Relaxed structures from a DFT study of interstitial Ru in CdTe (F-43m)

They can include metastable forms and reference structures, such as a clean host or a free molecule. Learned potentials proposed many of the starting structures, and made any amorphous part.

A periodic cell (Cd27RuTe27, atomic moments summing to 1.8 μB), relaxed in r2SCAN+rVV10 with forces of up to 0.16 eV/Å left:
55
Lattice="9.7754 0 -9.7754 0 9.7754 -9.7754 9.7754 9.7754 0" pbc="T T T"
Te 11.554 11.207 -18.065
Te 14.775 14.555 -18.004
Te 17.927 17.918 -17.929
Cd 9.914 12.727 -16.426
Cd 13.19 16.217 -16.4
Te 11.257 14.748 -14.951
Te 11.414 8.141 -14.669
Te 8.174 11.364 -14.692
Te 14.514 11.57 -14.657
Te 17.932 14.643 -14.672
Te 14.671 17.884 -14.702
Cd 12.849 13.295 -13.078
Cd 6.531 6.526 -13.046
Cd 9.799 9.781 -13.018
Cd 15.946 10.206 -12.679
Te 11.49 4.781 -11.51
Te 4.943 11.3 -11.476
Te 11.386 17.858 -11.474
Te 8.186 8.106 -11.411
Te 14.615 8.137 -11.352
Te 11.413 11.46 -11.442
Te 8.148 14.614 -11.416
Te 14.657 14.693 -11.408
Te 17.917 11.572 -11.252
Cd 9.891 6.449 -9.922
Cd 3.343 12.973 -9.853
Cd 3.243 6.545 -9.779
Cd 6.55 9.738 -9.763
Cd 13.02 9.86 -9.761
Cd 9.764 13.013 -9.754
Cd 6.566 16.298 -9.802
Cd 6.553 3.522 -9.593
Te 11.485 8.064 -8.219
Te 14.699 11.459 -8.157
Te 11.398 14.656 -8.159
Te 4.941 8.072 -8.142
Te 8.208 11.313 -8.136
Te 8.434 4.965 -8.008
Cd 0.009 6.518 -6.523
Cd 9.766 9.565 -6.528
Cd 3.357 9.711 -6.492
Cd 16.278 9.783 -6.536
Cd 6.592 12.966 -6.519
Cd 12.993 13.009 -6.525
Cd 6.508 6.588 -6.341
Ru 9.216 6.768 -5.977
Te 11.373 11.314 -4.966
Te 4.87 4.833 -4.903
Te 7.862 8.568 -4.627
Cd 6.535 3.243 -3.294
Cd 3.289 6.527 -3.298
Cd 9.584 6.609 -3.264
Cd 13.008 9.747 -3.31
Cd 9.786 12.969 -3.324
Cd 9.754 9.718 -0.087

A periodic cell (Cd27RuTe27, charge -1, atomic moments summing to 0.9 μB), relaxed in r2SCAN+rVV10 with forces of up to 0.23 eV/Å left:
55
Lattice="9.7754 0 -9.7754 0 9.7754 -9.7754 9.7754 9.7754 0" pbc="T T T"
Cd 13.11 13.35 -19.24
Cd 19.248 19.509 -19.222
Te 11.383 11.413 -17.935
Te 14.985 14.826 -17.679
Te 17.757 17.581 -17.736
Cd 12.989 9.794 -16.295
Cd 9.775 13.007 -16.258
Cd 13.093 16.43 -16.148
Cd 16.125 19.41 -16.145
Ru 15.834 16.678 -15.824
Te 17.714 14.837 -14.945
Te 11.425 8.067 -14.687
Te 8.125 11.304 -14.716
Te 14.712 11.339 -14.682
Te 11.445 14.645 -14.689
Te 14.259 18.259 -14.295
Cd 9.494 3.584 -13.065
Cd 9.755 9.705 -13.075
Cd 6.493 12.914 -13.074
Cd 13.103 13.036 -13.074
Cd 16.141 16.469 -13.089
Cd 13.011 6.476 -12.987
Cd 16.323 9.794 -12.954
Cd 9.875 16.316 -13.047
Te 8.283 14.494 -11.566
Te 11.507 11.274 -11.5
Te 11.392 4.84 -11.358
Te 8.147 8.081 -11.418
Te 14.714 8.061 -11.399
Te 17.954 11.422 -11.352
Te 14.708 14.664 -11.434
Te 4.859 11.566 -11.196
Te 11.217 17.957 -11.183
Cd 6.648 16.107 -9.984
Cd 9.883 12.92 -9.861
Cd 6.501 3.255 -9.754
Cd 3.307 6.543 -9.831
Cd 9.778 6.501 -9.755
Cd 6.49 9.716 -9.834
Cd 13.084 9.701 -9.749
Te 8.3 11.206 -8.258
Te 11.58 14.493 -8.261
Te 8.137 4.869 -8.111
Te 4.887 8.131 -8.122
Te 11.428 8.088 -8.127
Te 14.708 11.325 -8.126
Cd 6.672 12.761 -6.622
Cd 10.011 16.119 -6.624
Cd 3.317 3.152 -6.46
Cd 6.531 6.522 -6.48
Cd 9.883 9.731 -6.438
Te 4.896 4.853 -4.865
Te 8.164 8.139 -4.844
Te 11.238 11.574 -4.801
Cd 2.868 0.398 -2.809

A periodic cell (Cd27RuTe27, charge +2, atomic moments summing to 3.3 μB), relaxed in r2SCAN+rVV10 with forces of up to 0.11 eV/Å left:
55
Lattice="9.7754 0 -9.7754 0 9.7754 -9.7754 9.7754 9.7754 0" pbc="T T T"
Te 11.373 11.466 -17.875
Te 14.686 14.693 -17.889
Te 17.942 17.906 -17.883
Cd 6.532 9.791 -16.283
Cd 16.307 13.068 -16.279
Cd 13.034 9.777 -16.214
Te 11.392 8.138 -14.663
Te 8.18 11.417 -14.668
Te 14.687 11.396 -14.688
Te 17.935 14.654 -14.652
Te 11.476 14.736 -14.598
Te 14.704 17.927 -14.635
Cd 3.296 9.786 -13.057
Cd 9.796 3.281 -13.031
Cd 6.542 6.509 -13.03
Cd 13.037 6.572 -13.007
Cd 9.803 9.795 -13.016
Cd 16.281 9.803 -13.004
Cd 13.038 12.978 -13.043
Te 14.751 14.542 -11.458
Te 11.398 4.917 -11.415
Te 8.146 8.153 -11.422
Te 14.677 8.156 -11.396
Te 11.424 11.383 -11.395
Te 17.973 11.384 -11.415
Te 4.969 11.501 -11.442
Te 8.223 14.738 -11.339
Te 11.573 17.905 -11.238
Cd 6.57 3.196 -9.754
Cd 13.044 3.402 -9.766
Cd 9.808 6.588 -9.785
Cd 16.282 6.567 -9.75
Cd 6.594 9.784 -9.771
Cd 13.06 9.786 -9.761
Cd 19.496 9.765 -9.752
Ru 3.274 10.093 -9.804
Cd 9.774 12.973 -9.78
Cd 13.053 15.923 -9.766
Te 4.732 8.151 -8.305
Te 8.113 4.962 -8.198
Te 11.42 8.166 -8.142
Te 8.129 11.4 -8.122
Te 14.691 11.387 -8.136
Te 11.365 14.535 -8.069
Cd 3.304 3.196 -6.477
Cd 0.015 6.497 -6.5
Cd 6.547 6.595 -6.506
Cd 13.061 6.589 -6.517
Cd 9.817 9.81 -6.527
Cd 9.65 3.533 -6.363
Te 4.858 4.963 -4.935
Te 8.153 8.213 -4.887
Te 11.42 11.387 -4.841
Cd 6.729 3.546 -3.433
Cd 9.771 6.596 -3.274

A periodic cell (Cd27RuTe27, charge +2, atomic moments summing to 3.3 μB), relaxed in r2SCAN+rVV10 with forces of up to 0.11 eV/Å left:
55
Lattice="9.7754 0 -9.7754 0 9.7754 -9.7754 9.7754 9.7754 0" pbc="T T T"
Te 14.72 14.597 -18.016
Te 11.402 11.39 -17.944
Te 17.934 17.916 -17.931
Cd 9.805 6.583 -16.293
Cd 6.571 9.799 -16.316
Cd 12.974 9.775 -16.293
Cd 13.202 16.203 -16.293
Te 14.744 11.332 -14.746
Te 8.153 11.434 -14.669
Te 18.012 14.6 -14.723
Te 11.409 14.683 -14.734
Te 14.702 17.936 -14.692
Te 11.387 8.176 -14.608
Cd 13.285 13.214 -13.279
Cd 16.309 16.207 -13.182
Cd 9.805 9.876 -13.056
Cd 13.029 6.53 -13.036
Cd 16.298 9.766 -12.983
Cd 9.812 16.282 -13.023
Cd 13.03 19.505 -13.036
Te 4.858 11.411 -11.462
Te 11.399 4.894 -11.416
Te 14.627 8.148 -11.397
Te 8.109 8.189 -11.357
Te 17.939 11.383 -11.408
Te 11.48 11.577 -11.421
Te 8.119 14.672 -11.439
Te 14.736 14.684 -11.401
Te 11.409 17.901 -11.41
Ru 10.027 9.714 -10.033
Cd 6.556 3.234 -9.783
Cd 9.767 6.443 -9.772
Cd 16.315 6.566 -9.798
Cd 6.284 9.759 -9.753
Cd 13.093 9.825 -9.78
Cd 13.019 16.278 -9.808
Cd 9.783 19.541 -9.783
Cd 9.743 13.215 -9.731
Te 8.269 11.219 -8.286
Te 8.13 4.883 -8.138
Te 4.815 8.085 -8.098
Te 11.362 8.171 -8.117
Te 14.688 11.413 -8.137
Te 11.436 14.682 -8.102
Cd 9.788 3.248 -6.558
Cd 6.556 13.046 -6.555
Cd 3.29 3.262 -6.514
Cd 6.508 6.512 -6.508
Cd 9.753 9.759 -6.313
Te 4.871 4.896 -4.883
Te 11.454 11.403 -4.874
Te 8.106 8.085 -4.832
Cd 6.502 3.278 -3.286
Cd 0.03 3.224 -3.237
Cd 3.225 3.237 -0.035

A periodic cell (Cd27RuTe27, charge +1, atomic moments summing to 2.6 μB), relaxed in r2SCAN+rVV10 with forces of up to 0.11 eV/Å left:
55
Lattice="9.7754 0 -9.7754 0 9.7754 -9.7754 9.7754 9.7754 0" pbc="T T T"
Te 14.313 14.973 -18.281
Te 11.444 11.373 -17.898
Te 17.927 17.869 -17.905
Cd 15.881 13.531 -16.7
Cd 6.552 9.752 -16.265
Cd 9.814 13.009 -16.261
Te 11.422 8.149 -14.666
Te 8.166 11.38 -14.652
Te 14.765 11.409 -14.702
Te 17.881 14.646 -14.702
Te 14.692 17.87 -14.66
Te 11.495 14.572 -14.636
Cd 6.504 6.517 -12.96
Cd 3.327 9.707 -12.974
Cd 9.786 9.764 -13.027
Cd 6.555 13.008 -13.006
Cd 13.12 12.994 -12.951
Cd 9.866 16.15 -12.948
Te 11.316 4.894 -11.504
Te 14.653 8.216 -11.503
Te 8.15 8.151 -11.385
Te 4.921 11.375 -11.373
Te 11.418 11.371 -11.39
Te 11.448 17.853 -11.369
Te 17.982 11.352 -11.344
Te 8.175 14.573 -11.322
Te 14.726 14.609 -11.336
Cd 9.776 6.51 -9.775
Cd 13.061 9.772 -9.759
Cd 6.574 3.218 -9.707
Cd 3.302 6.485 -9.732
Cd 0.065 9.707 -9.718
Cd 6.513 9.753 -9.717
Cd 9.854 12.996 -9.69
Te 11.323 8.214 -8.16
Te 8.206 4.852 -8.117
Te 4.943 8.076 -8.095
Te 14.695 11.352 -8.121
Te 11.473 14.608 -8.084
Te 8.112 11.405 -8.04
Cd 3.333 3.215 -6.467
Cd 0.067 6.512 -6.533
Cd 6.565 6.453 -6.477
Cd 12.897 6.638 -6.467
Cd 3.318 9.747 -6.526
Cd 9.772 9.753 -6.389
Ru 7.603 11.954 -5.427
Te 4.924 4.851 -4.839
Te 8.23 7.998 -4.816
Te 11.475 11.347 -4.835
Cd 3.264 6.509 -3.272
Cd 6.657 9.759 -3.278
Cd 9.74 12.958 -3.306
Cd 3.113 3.19 -0.155
Cd 6.568 6.641 -0.149

A periodic cell (Cd27RuTe27, charge +1, atomic moments summing to 2.6 μB), relaxed in r2SCAN+rVV10:
55
Lattice="9.7754 0 -9.7754 0 9.7754 -9.7754 9.7754 9.7754 0" pbc="T T T"
Te 14.854 14.56 -18.069
Te 11.464 11.412 -17.997
Te 17.934 17.96 -17.956
Cd 13.393 16.229 -16.408
Cd 9.785 6.568 -16.32
Cd 13.056 9.818 -16.301
Cd 9.854 12.984 -16.346
Te 11.45 14.805 -14.852
Te 11.418 8.182 -14.697
Te 8.192 11.455 -14.7
Te 14.572 11.544 -14.667
Te 17.937 14.688 -14.699
Te 14.725 17.965 -14.694
Cd 6.555 6.556 -13.064
Cd 9.804 9.819 -13.071
Cd 12.965 13.181 -12.985
Cd 16.041 10.14 -12.736
Te 11.466 4.843 -11.516
Te 4.914 11.384 -11.504
Te 8.181 14.693 -11.508
Te 11.349 17.966 -11.491
Te 8.177 8.178 -11.443
Te 11.386 11.448 -11.415
Te 14.655 14.768 -11.405
Te 14.585 8.186 -11.336
Te 17.93 11.581 -11.29
Cd 9.854 6.517 -9.967
Cd 9.778 0.039 -9.802
Cd 6.519 9.805 -9.822
Cd 9.752 13.096 -9.801
Cd 12.964 16.382 -9.816
Cd 6.465 3.432 -9.687
Cd 12.985 9.882 -9.717
Te 4.857 8.191 -8.208
Te 8.193 11.364 -8.199
Te 11.386 14.705 -8.188
Te 8.252 5.062 -8.06
Te 11.465 7.971 -8.118
Te 14.662 11.464 -8.12
Cd 9.743 9.719 -6.554
Cd 6.564 0.063 -6.548
Cd 6.392 6.617 -6.479
Cd 6.613 12.988 -6.521
Cd 12.955 13.065 -6.536
Ru 9.604 6.86 -6.221
Te 11.354 11.361 -4.955
Te 4.849 4.877 -4.926
Te 7.814 8.374 -4.782
Cd 6.525 3.299 -3.315
Cd 3.285 6.579 -3.307
Cd 9.672 6.656 -3.347
Cd 13.017 9.794 -3.328
Cd 9.771 13.037 -3.333
Cd 3.317 3.259 -0.087
Cd 6.602 6.574 -0.089

A periodic cell (Cd27RuTe27, charge -1, atomic moments summing to 0.9 μB), relaxed in r2SCAN+rVV10:
55
Lattice="9.7754 0 -9.7754 0 9.7754 -9.7754 9.7754 9.7754 0" pbc="T T T"
Te 11.465 11.367 -17.955
Te 14.736 14.615 -18.044
Te 17.984 17.858 -17.987
Cd 9.819 13.001 -16.358
Cd 15.225 13.99 -15.293
Te 18.022 14.51 -14.817
Te 11.42 8.078 -14.704
Te 14.696 11.241 -14.682
Te 8.186 11.357 -14.717
Te 11.372 14.603 -14.626
Te 14.726 18.009 -14.642
Ru 13.678 15.578 -13.757
Cd 16.425 16.181 -13.188
Cd 9.774 9.702 -13.062
Cd 6.572 13 -13.056
Cd 13.053 12.84 -13.038
Te 17.959 11.378 -11.453
Te 11.434 4.847 -11.45
Te 8.125 8.07 -11.446
Te 14.707 8.088 -11.444
Te 11.374 11.31 -11.39
Te 4.969 11.361 -11.404
Te 8.23 14.593 -11.437
Te 14.61 14.657 -11.392
Te 11.438 17.913 -11.421
Cd 6.591 16.238 -9.853
Cd 9.817 6.514 -9.821
Cd 13.069 9.716 -9.802
Cd 3.308 13.009 -9.831
Cd 16.343 13.043 -9.846
Cd 3.283 6.546 -9.738
Cd 6.699 9.832 -9.723
Cd 9.721 12.892 -9.704
Te 8.186 4.859 -8.185
Te 4.972 8.136 -8.18
Te 11.418 8.119 -8.152
Te 14.707 11.379 -8.216
Te 11.446 14.592 -8.211
Te 7.986 11.568 -7.988
Cd 9.727 9.86 -6.675
Cd 13.145 6.529 -6.624
Cd 3.288 9.704 -6.556
Cd 16.365 9.744 -6.624
Cd 13.074 13 -6.553
Cd 9.833 16.225 -6.579
Cd 6.569 6.504 -6.534
Te 11.441 11.343 -4.951
Te 4.942 4.835 -4.926
Te 8.223 8.13 -4.948
Cd 3.302 6.477 -3.303
Cd 9.79 6.525 -3.269
Cd 6.591 9.707 -3.289
Cd 9.836 12.994 -3.319
Cd 3.288 0.043 -3.249
Cd 0.038 0.007 -0.031

A periodic cell (Cd27RuTe27, charge -1, atomic moments summing to 0.9 μB), relaxed in r2SCAN+rVV10 with forces of up to 0.26 eV/Å left:
55
Lattice="9.7754 0 -9.7754 0 9.7754 -9.7754 9.7754 9.7754 0" pbc="T T T"
Cd 12.869 12.924 -19.412
Te 14.665 14.593 -18.015
Te 17.985 17.944 -18.006
Te 10.979 11.738 -17.604
Cd 6.654 9.84 -16.351
Cd 12.914 10.002 -16.4
Cd 13.041 16.204 -16.367
Te 14.841 17.784 -14.869
Te 11.477 8.18 -14.75
Te 18.048 14.569 -14.797
Te 14.678 11.387 -14.719
Te 7.979 11.483 -14.476
Te 11.401 14.857 -14.492
Cd 13.226 19.413 -13.286
Cd 13.027 6.543 -13.057
Cd 9.849 9.829 -13.148
Cd 13.023 13.007 -13.118
Cd 16.414 16.2 -13.15
Cd 9.872 16.641 -12.764
Cd 6.234 13.038 -12.739
Te 8.352 8.002 -11.567
Te 14.827 14.5 -11.541
Te 8.146 14.711 -11.453
Te 11.474 4.831 -11.421
Te 14.665 8.164 -11.421
Te 11.41 11.422 -11.422
Te 17.948 11.385 -11.449
Te 4.746 11.112 -11.249
Te 11.759 18.119 -11.221
Cd 6.781 9.634 -9.939
Cd 13.196 16.058 -9.906
Cd 9.846 6.427 -9.758
Cd 13.053 9.809 -9.782
Cd 9.743 13.085 -9.81
Cd 9.85 0.165 -9.728
Cd 6.632 3.234 -9.735
Ru 2.819 10.197 -9.357
Te 4.704 8.357 -8.472
Te 11.429 8.13 -8.162
Te 8.187 11.348 -8.207
Te 11.468 14.629 -8.199
Te 7.992 5.075 -8.099
Te 14.691 11.42 -8.143
Cd 0.078 6.56 -6.604
Cd 6.252 6.87 -6.597
Cd 6.527 13.001 -6.6
Cd 3.308 3.305 -6.474
Cd 9.778 9.756 -6.507
Cd 9.419 3.692 -6.107
Te 4.938 4.939 -4.876
Te 8.148 8.122 -4.885
Te 11.481 11.341 -4.918
Cd 0.08 3.215 -3.278
Cd 6.528 9.787 -3.298
Cd 6.527 6.536 -0.011

A periodic cell (Cd27RuTe27, charge +2, atomic moments summing to 3.3 μB), relaxed in r2SCAN+rVV10 with forces of up to 0.11 eV/Å left:
55
Lattice="9.7754 0 -9.7754 0 9.7754 -9.7754 9.7754 9.7754 0" pbc="T T T"
Te 11.437 11.451 -17.863
Te 14.668 14.667 -17.891
Te 17.913 17.909 -17.916
Cd 9.776 6.529 -16.267
Cd 16.278 13.028 -16.283
Te 14.714 11.283 -14.714
Te 17.912 14.643 -14.676
Te 14.726 17.988 -14.68
Te 11.4 8.109 -14.643
Te 8.186 11.454 -14.606
Te 11.528 14.622 -14.521
Ru 12.97 16.597 -13.088
Cd 9.793 3.293 -13.035
Cd 6.607 6.509 -13.023
Cd 9.755 9.713 -13.039
Cd 13.025 12.679 -13.023
Te 14.478 14.686 -11.569
Te 17.844 11.46 -11.46
Te 11.395 4.883 -11.392
Te 8.118 8.14 -11.369
Te 14.651 8.109 -11.399
Te 4.901 11.434 -11.361
Te 8.154 14.656 -11.373
Te 11.335 11.285 -11.33
Te 11.365 17.976 -11.327
Cd 6.495 3.324 -9.781
Cd 13.036 3.309 -9.764
Cd 9.794 6.533 -9.779
Cd 16.274 6.519 -9.774
Cd 9.765 13.023 -9.758
Cd 3.244 6.503 -9.664
Cd 13.035 9.697 -9.749
Cd 6.513 9.8 -9.749
Cd 9.59 0.256 -9.614
Te 8.111 4.936 -8.159
Te 4.893 8.136 -8.152
Te 14.595 11.46 -8.202
Te 11.381 8.126 -8.098
Te 8.133 11.407 -8.131
Te 11.369 14.642 -8.127
Cd 6.672 0.259 -6.688
Cd 9.722 3.312 -6.551
Cd 3.239 3.288 -6.479
Cd 6.489 6.532 -6.483
Cd 13.037 6.531 -6.539
Cd 3.226 9.713 -6.515
Cd 9.753 9.8 -6.512
Te 4.884 4.88 -4.88
Te 8.174 8.116 -4.891
Te 11.386 11.402 -4.886
Cd 3.265 0.13 -3.227
Cd 6.501 3.303 -3.231
Cd 3.257 6.492 -3.245
Cd 9.725 6.518 -3.232
Cd 6.525 9.695 -3.245

A periodic cell (Cd27RuTe27, atomic moments summing to 1.8 μB), relaxed in r2SCAN+rVV10 with forces of up to 0.10 eV/Å left:
55
Lattice="9.7754 0 -9.7754 0 9.7754 -9.7754 9.7754 9.7754 0" pbc="T T T"
Te 11.466 11.367 -17.954
Te 14.751 14.563 -18.035
Te 17.981 17.858 -17.976
Cd 6.632 9.774 -16.395
Cd 9.803 12.974 -16.374
Cd 15.276 13.979 -15.297
Te 18.03 14.525 -14.802
Te 11.436 8.08 -14.698
Te 14.67 11.274 -14.666
Te 8.195 11.365 -14.687
Te 11.359 14.656 -14.663
Te 14.69 17.957 -14.702
Ru 13.699 15.608 -13.695
Cd 6.724 6.434 -13.158
Cd 9.809 9.711 -13.063
Cd 13.035 12.854 -13.011
Cd 6.567 13.019 -13.05
Te 11.44 4.83 -11.459
Te 17.954 11.361 -11.472
Te 8.148 8.107 -11.432
Te 14.696 8.079 -11.437
Te 4.975 11.346 -11.427
Te 11.37 11.333 -11.372
Te 8.227 14.605 -11.433
Te 14.673 14.658 -11.353
Te 11.426 17.942 -11.417
Cd 3.302 12.98 -9.854
Cd 9.815 6.484 -9.847
Cd 13.063 9.709 -9.807
Cd 16.378 12.961 -9.799
Cd 6.586 16.247 -9.84
Cd 3.256 6.573 -9.746
Cd 6.693 9.85 -9.713
Cd 9.704 12.908 -9.688
Te 8.184 4.858 -8.189
Te 4.972 8.136 -8.192
Te 11.394 8.111 -8.178
Te 14.689 11.354 -8.193
Te 11.452 14.6 -8.221
Te 7.981 11.574 -7.976
Cd 13.117 6.471 -6.718
Cd 9.713 9.85 -6.68
Cd 3.29 9.703 -6.564
Cd 13.07 13.012 -6.553
Cd 9.852 16.242 -6.586
Cd 6.549 6.494 -6.543
Te 8.198 8.128 -4.963
Te 11.436 11.336 -4.974
Te 4.94 4.83 -4.929
Cd 3.278 0.047 -3.266
Cd 3.307 6.466 -3.306
Cd 6.567 9.694 -3.288
Cd 9.847 12.973 -3.318
Cd 9.758 6.572 -3.241
Cd 0.018 0.021 -0.015

A periodic cell (Cd27RuTe27, charge +1, atomic moments summing to 2.6 μB), relaxed in r2SCAN+rVV10:
55
Lattice="9.7754 0 -9.7754 0 9.7754 -9.7754 9.7754 9.7754 0" pbc="T T T"
Te 14.723 14.604 -18.008
Te 11.387 11.419 -17.877
Te 17.808 17.866 -17.829
Cd 16.149 19.46 -16.16
Te 11.448 14.653 -14.794
Te 11.42 8.131 -14.689
Te 14.705 11.364 -14.723
Te 17.995 14.599 -14.744
Te 8.065 11.321 -14.617
Te 14.471 17.717 -14.482
Cd 6.737 6.496 -13.079
Cd 13.098 13.008 -13.114
Cd 9.833 9.783 -13.049
Ru 12.686 16.085 -12.718
Te 14.66 8.124 -11.45
Te 11.447 11.441 -11.466
Te 14.769 14.661 -11.468
Te 11.405 4.852 -11.432
Te 8.211 8.155 -11.404
Te 4.93 11.436 -11.392
Te 17.855 11.417 -11.412
Te 8.195 14.676 -11.446
Te 11.334 18.145 -11.351
Cd 9.784 6.467 -9.794
Cd 6.526 9.755 -9.802
Cd 13.034 9.778 -9.849
Cd 9.788 13.027 -9.822
Cd 12.996 16.342 -9.818
Cd 6.477 3.189 -9.655
Cd 9.54 0.13 -9.561
Te 4.885 8.125 -8.193
Te 11.391 8.153 -8.224
Te 8.176 11.372 -8.205
Te 11.418 14.667 -8.226
Te 8.121 4.884 -8.143
Te 14.604 11.315 -8.09
Cd 13.066 6.497 -6.738
Cd 0.054 6.516 -6.555
Cd 9.775 9.757 -6.555
Cd 6.554 13.001 -6.57
Cd 9.631 3.187 -6.495
Cd 6.496 6.54 -6.519
Cd 3.271 9.755 -6.546
Cd 13.014 13.073 -6.548
Te 11.377 11.42 -4.955
Te 4.878 4.878 -4.915
Te 8.175 8.12 -4.913
Cd 6.516 3.311 -3.265
Cd 3.251 6.501 -3.282
Cd 6.532 9.744 -3.291
Cd 9.78 13.001 -3.252
Cd 3.238 0.177 -3.248
Cd 9.801 6.57 -3.237
Cd 6.531 6.522 -0.069
Cd 3.226 3.24 -0.014

A periodic cell (Cd27RuTe27, charge +1, atomic moments summing to 2.6 μB), relaxed in r2SCAN+rVV10 with forces of up to 0.11 eV/Å left:
55
Lattice="9.7754 0 -9.7754 0 9.7754 -9.7754 9.7754 9.7754 0" pbc="T T T"
Te 11.358 11.338 -17.967
Te 14.604 14.602 -17.984
Te 17.851 17.871 -17.995
Cd 16.181 13.018 -16.282
Cd 13.085 16.223 -16.243
Te 11.325 8.063 -14.697
Te 14.587 11.275 -14.741
Te 8.124 11.356 -14.671
Te 11.344 14.607 -14.72
Te 17.825 14.675 -14.626
Te 14.71 17.911 -14.621
Ru 15.208 15.224 -14.115
Cd 9.923 9.9 -13.088
Cd 13.051 13.025 -13.149
Cd 19.492 13.003 -13.029
Cd 6.944 7.008 -12.617
Te 17.86 11.335 -11.463
Te 14.703 14.676 -11.498
Te 11.329 17.871 -11.471
Te 11.363 4.854 -11.441
Te 14.608 8.099 -11.443
Te 4.876 11.352 -11.433
Te 11.495 11.471 -11.391
Te 8.111 14.605 -11.438
Te 8.504 8.469 -11.047
Cd 12.954 16.269 -9.857
Cd 13.048 9.758 -9.781
Cd 9.758 13.033 -9.797
Cd 16.302 13.008 -9.828
Cd 9.926 6.449 -9.629
Cd 6.462 9.9 -9.632
Te 8.117 4.859 -8.185
Te 4.855 8.064 -8.226
Te 14.657 11.409 -8.168
Te 11.386 14.64 -8.164
Te 11.499 8.149 -8.055
Te 8.165 11.466 -8.061
Cd 9.717 3.197 -6.577
Cd 6.478 6.487 -6.552
Cd 3.176 9.655 -6.599
Cd 16.309 9.78 -6.586
Cd 9.691 16.268 -6.596
Cd 9.771 9.753 -6.506
Cd 13.016 13.024 -6.535
Te 4.864 4.858 -4.913
Te 8.106 8.101 -4.941
Te 11.381 11.407 -4.897
Cd 6.481 3.233 -3.293
Cd 3.224 6.486 -3.298
Cd 9.704 6.468 -3.311
Cd 6.466 9.71 -3.307
Cd 12.96 9.773 -3.248
Cd 3.196 3.194 -0.063
Cd 6.462 6.467 -0.067
Cd 9.726 9.746 -0.045

A periodic cell (Cd64RuTe64, charge +2, atomic moments summing to 3.3 μB), relaxed in r2SCAN+rVV10:
129
Lattice="-13.0339 0 13.0339 0 13.0339 13.0339 -13.0339 13.0339 0" pbc="T T T"
Cd -3.274 3.268 0.024
Cd -9.777 9.788 0.092
Cd -0.182 0.166 0.203
Cd -6.381 6.372 0.183
Cd -6.517 3.232 3.3
Cd -9.78 6.534 3.301
Cd -3.242 6.508 3.295
Cd -13.016 9.772 3.299
Cd -6.529 9.78 3.307
Cd -16.331 13.032 3.313
Cd -9.776 13.021 3.304
Cd -13.036 16.318 3.305
Te -4.887 4.88 4.907
Te -8.148 8.146 4.916
Te -11.404 11.401 4.916
Te -14.668 14.663 4.904
Cd -6.47 0.058 6.503
Cd -9.784 3.292 6.523
Cd -0.092 6.441 6.492
Cd -13.038 6.516 6.528
Cd -6.514 6.511 6.532
Cd -16.259 9.768 6.524
Cd -9.775 9.774 6.548
Cd -3.289 9.782 6.531
Cd -13.04 13.037 6.527
Cd -6.52 13.037 6.532
Cd -16.3 16.281 6.534
Cd -9.768 16.262 6.533
Te -11.408 8.137 8.15
Te -8.151 4.89 8.155
Te -4.895 8.149 8.155
Te -14.654 11.397 8.152
Te -8.142 11.405 8.154
Te -11.4 14.65 8.153
Te -17.923 14.652 8.195
Te -14.676 17.908 8.198
Cd -9.768 0.122 9.757
Cd -13.031 3.28 9.788
Cd -6.518 3.292 9.787
Cd -16.261 6.514 9.783
Cd -9.78 6.523 9.781
Cd -3.287 6.531 9.79
Cd -19.43 9.772 9.766
Cd -13.02 9.77 9.777
Cd -6.532 9.771 9.784
Cd -0.079 9.773 9.769
Cd -16.256 13.018 9.79
Cd -9.778 13.014 9.782
Cd -3.285 13.021 9.78
Cd -13.019 16.259 9.785
Cd -6.52 16.259 9.78
Cd -9.777 19.446 9.77
Te -11.41 4.892 11.41
Te -14.652 8.141 11.406
Te -8.146 8.138 11.409
Te -17.911 11.411 11.428
Te -11.405 11.397 11.41
Te -4.9 11.405 11.407
Te -8.145 14.65 11.405
Te -21.165 14.668 11.423
Te -14.654 14.656 11.42
Te -17.919 17.925 11.424
Te -11.415 17.916 11.422
Te -14.658 21.175 11.416
Cd -9.786 3.271 13.025
Cd -13.042 6.509 13.045
Cd -6.527 6.517 13.044
Cd -16.268 9.761 13.029
Cd -9.774 9.769 13.025
Cd -3.272 9.786 13.017
Cd -13.026 13.019 13.04
Cd -6.514 13.039 13.043
Cd -16.285 16.289 13.035
Cd -9.767 16.269 13.022
Cd -19.539 13.041 13.055
Cd -13.043 19.543 13.054
Te -14.664 4.885 14.682
Te -11.407 8.141 14.655
Te -17.903 8.175 14.706
Te -21.17 11.417 14.683
Te -14.672 11.405 14.661
Te -8.145 11.402 14.652
Te -24.414 14.686 14.709
Te -17.912 14.665 14.666
Te -11.408 14.668 14.654
Te -4.892 14.658 14.684
Te -21.178 17.903 14.662
Te -14.661 17.914 14.668
Te -8.182 17.895 14.707
Te -17.902 21.172 14.65
Te -11.411 21.175 14.674
Te -14.698 24.405 14.716
Cd -6.497 9.778 16.242
Cd -9.788 6.499 16.257
Cd -13.043 9.763 16.256
Cd -16.292 13.033 16.292
Cd -9.768 13.041 16.253
Cd -19.544 16.288 16.292
Cd -13.03 16.288 16.29
Cd -16.289 19.545 16.291
Te -14.653 8.172 17.95
Te -17.921 11.418 17.93
Te -11.44 11.437 17.868
Te -21.169 14.665 17.927
Te -14.666 14.667 17.911
Te -17.912 17.912 17.913
Te -11.418 17.923 17.923
Te -21.14 21.142 17.858
Te -14.662 21.168 17.922
Te -8.18 14.641 17.955
Te -24.415 17.941 17.964
Te -17.953 24.404 17.963
Cd -9.77 9.771 19.335
Cd -13.051 13.04 19.531
Cd -16.288 16.289 19.544
Cd -19.538 19.54 19.527
Te -14.667 11.418 21.172
Te -17.913 14.665 21.178
Te -11.432 14.678 21.161
Te -21.154 17.912 21.169
Te -14.665 17.912 21.178
Te -17.902 21.151 21.163
Te -24.346 21.261 21.197
Te -21.283 24.327 21.229
Ru -22.854 22.797 23.073
Te -14.686 14.677 24.426
Te -17.923 17.919 24.424
Te -21.146 21.154 24.446
Te -24.475 24.5 24.455
